First-principles data

crystal, space group, case, experiment, theory, remark, result
LaTiNO2, "Pmma, No. 51", -, -, GGA-PBE, -, heat of formation -2.66 eV/atom
ordered Ge0.75Sn0.25, "R3m, No. 160", -3% uniaxial strain along [11-20], -, GGA-PBE, -, c-axis lattice parameter 20.90 Å; mass density 5.272 g/cm^3; mean distance to the closest neighbouring atom 2.534 Å; shortest center-to-vertex distance in the Ge coordination polyhedron 2.492 Å; longest Ge–X distance (X = first-shell neighbor) 2.685 Å; mean transverse normal strain 0.693 %
YScGaN3, "P3m1, No. 156", -, -, GGA-PBEsol, -, lattice constant a 3.233 Å; c-axis lattice parameter 7.690 Å; mass density 5.860 g/cm^3; mean distance to the closest neighbouring atom 2.239 Å
GdIr3, "R-3m, No. 166", -, -, PET-OMat-S (machine-learned potential), -, minimum optical phonon frequency ω_min at the Γ point (imaginary modes negative) 20.84 cm^-1
NiClI, -, freestanding sheet, -, GGA-PBE, -, maximum atom-resolved spin moment 1.337 Bohr magnetons
CoWP, "Pnma, No. 62", -1% uniaxial strain along [010], -, AM05, -, computed energy gap 0.00 eV
PtAg2Au3, P4mm, -, -, PET-OMat-S (machine-learned potential), -, atomic volume 17.4 A^3/atom
4H-germanium, -, -, "Ge (Fd-3m): shear modulus 54.8 GPa, Young's modulus 132 GPa", GGA-PBE, -, polycrystalline shear modulus in the Voigt-Reuss-Hill approximation 42.24 GPa; Hill-averaged Young's modulus 102.7 GPa; elastic stiffness c11 119.1 GPa; elastic stiffness c12 28.97 GPa; elastic stiffness c13 28.46 GPa; elastic stiffness c33 133.2 GPa
ZrMoCoSi2, "I-4m2, No. 119", "+1% biaxial strain in the (001) plane, other dimensions held", -, GGA-PBEsol, -, magnetization M 0.19 μB per atom
InBiS2, "P-6m2, No. 187", -, -, GGA-PBEsol, -, atomic volume 27.9 A^3/atom
RuCo2NiSi8, "Cm, No. 8", +2.25% shear strain between [001] and [010], -, r²SCAN, doubtful, E_strain 1.374 meV atom⁻¹
ordered W0.25Mo0.75Se2, "Imm2, No. 44", +0.8% biaxial strain in the (010) plane, -, PBE+D3(BJ), -, atomic volume 20.0 A^3/atom
ordered MoS1.5Te0.5, "P3m1, No. 156", -, -, r²SCAN, -, computed energy gap 0.34 eV
B2 osmium monosilicide, -, -, -, GGA-PBEsol, -, Fermi-surface average of vF 8.665 10⁵ m/s
Pb2HfSnO6, "P4/mmm, No. 123", -, -, GGA-PBE, -, atomic volume 14.2 A^3/atom
InN (indium nitride), -, -2.4% biaxial strain in the (11-20) plane, unstrained InN (P63mc): volume 15.39 Å³/atom (diffraction), WC, -, atomic volume 15.1 A^3/atom